| Compound | Symmetry | System | Functional | Remark | Result | measured |
|---|---|---|---|---|---|---|
| YN | P63/mmc | started as NiAs type | PBEsol | - | formation energy -1.5 eV/atom | YN (fcc, Fm-3m): formation enthalpy = -71.5 kcal/mol (298 K) |
| Ga6Te3Se2S | - | atomically thin sheet, uniaxial strain ε_xx = +3%, x ∥ shortest lattice vector | r2SCAN | doubtful | conduction band minimum below the vacuum level 4.3 eV | - |
| SrTiO3 | P4mm, tetragonal | - | LDA | - | m_e* 0.52 m_0 | SrTiO3 (Pm-3m): electron mass = 1.8 mₑ (roughly, a density-of-states mass, at light doping, below 9 K, from the electronic specific heat, on Nb-doped single crystals) |
| β-GaSe | P63/mmc | - | GW (G₀W₀@PBE) | - | calculated direct band gap 1.703 eV | smallest direct gap = 1.97 eV (powder, diffuse reflectance) |